C6H9O9P3 (P-1): theory against experiment

Volume: calculated: r2SCAN+rVV10 9.95 Å³/atom | measured: 10.34 Å³/atom (120 K, diffraction)